Calculated properties

When Ruddlesden-Popper Sr2SnO4 (I4/mmm) (+1.6% biaxial strain in the (110) plane) is calculated with PBEsol, the elastic strain energy is 4.942 meV atom⁻¹ and the average in-plane stress (tensile positive) is 3.441 GPa.

We ran WC on ScNi$_{6}$AsP$_{3}$ (P-6m2) (+1.2% uniaxial strain along [0001]) and found that its volume is 12.3 Å³/atom.

When Y3BiO4Se2 (Amm2) (-1% biaxial strain in the (010) plane) is calculated with revPBE, the m$_{h}$* (harmonic average over directions) is 0.632 mₑ.

We ran PBEsol on Sn$_{4}$S$_{5}$Se$_{3}$ (Cm) (-1% biaxial strain in the (001) plane) and found that its calculated bandgap energy is 0.43 eV. Experiment gives unstrained SnS1.25Se0.75 (alloy, P-3m1) an optical gap of 1.71 eV (300 K, piezoreflectance).

We ran PBE on Pb$_{2}$MgS$_{2}$Se (P-3m1) (+3% biaxial strain in the (0001) plane) and found that its volume is 25.6 Å³/atom.

We ran rSCAN on Ti (Im-3m) and found that its volume is 17.1 Å³/atom. When it is measured, the volume is 17.68 Å³/atom (298 K, diffraction).

We ran TPSS on CrMn$_{3}$O$_{6}$ (R3) and found that its N(E) within ~0.2 eV of E$_{F}$ is 0.461 states/eV per atom, its spin polarisation near the Fermi level is 99.85 % and its maximum local spin moment is 4.008 μ_B.

We ran SevenNet-0+D3(BJ) (machine-learned potential) on 15R-silicon carbide (R3m) and found that its enthalpy of formation is -0.33 eV per atom. When it is measured, the formation enthalpy is -0.34 eV/atom (15R, 298 K).

When wurtzite boron arsenide (P6$_{3}$mc) (-2.4% biaxial strain in the (0001) plane) is calculated with PBEsol, the calculated bandgap energy is 0.84 eV. Experimentally, unstrained BAs (zincblende, F-43m) has a band gap of 1.83 eV (single crystal, UV-Vis transmission).

When AgCuGa (I4mm) is calculated with MS2, the N(E) within ~0.2 eV of E$_{F}$ is 0.236 states/eV per atom and the mean Fermi speed is 11.41 10⁵ m/s.

When TiSi$_{2}$O$_{6}$ (C222) (-2.25% biaxial strain in the (100) plane, other dimensions held) is calculated with PBEsol, the m$_{h}$* (harmonic average over directions) is 2.026 mₑ and the average in-plane stress (tensile positive) is -5.601 GPa.

When Ga$_{2}$ZnO$_{4}$ (Fd-3m) (on the lattice of Sc2ZnO4) is calculated with PBE, the mean distance to the closest neighbouring atom is 2.097 angstrom and the average nearest-neighbor distance at the 6-coordinate Ga site is 2.095 angstrom.